DFT results

sodium indium selenide (NaInSe2) in P-3m1 | r2SCAN+rVV10 | average volume per atom 23.8 Å^3/atom [measured: NaInSe2 (R-3m): volume = 23.79 Å³/atom (diffraction)]
HfPdCuSn2 in I-4m2 | r2SCAN | average volume per atom 19.3 Å^3/atom
O7 Si2 Sn1 Zr1 in C2 | PBEsol | average volume per atom 12.8 Å^3/atom
chalcopyrite copper aluminum diselenide, under uniaxial strain of +1.5% in the [110] direction | r2SCAN | average volume per atom 21.7 Å^3/atom [measured: unstrained CuAlSe2 (I-42d): volume = 21.54 Å³/atom (diffraction)]
cesium tin iodide in I4/mcm | LDA | average volume per atom 43.6 Å^3/atom [measured: CsSnI3 (Pnma): volume = 43.59 Å³/atom (300 K, diffraction)]
Al2 As2 Ga1 In1 Sb2 in Cm | PBEsol | average volume per atom 27.1 Å^3/atom
intermetallic LaAg2Al2 in I4/mmm, (110) biaxial strain, ε = -1.5% | HSE06 | average volume per atom 21.3 Å^3/atom
sodium aluminum sulfide (NaAlS2) in I-4m2 | PET-MAD-S 1.6 (machine-learned potential) | average volume per atom 20.2 Å^3/atom